DFT results

PBE gives KI in Cmcm an average volume per atom of 44 A^3/atom. Measurements on KI (Fm-3m) find a volume of 43.78 Å³/atom (diffraction).
r2SCAN predicts that EuPdPt in Cmcm, #63 has a max. atomic moment of 6.82 μB, a saturation magnetisation μ_0M_s of 1.39 T, an absolute DOS spin polarization at E_F of 69 % and an energy gain of the FM state over the most stable alternative spin configuration of 25 meV per magnetic atom.
r2SCAN gives Al2BH12Li3 in Pnma, #62 a density of 0.71 g/cm^3, an energy relative to the most stable decomposition products of 37 meV atom⁻¹ and a crystal binding energy relative to isolated atoms of 2.80 eV per atom.
r2SCAN gives Cr3Se8TlV2 in C2/m, #12 (remark: the magnetic order is undecided) a magnetization M of 0.5 Bohr magnetons per atom.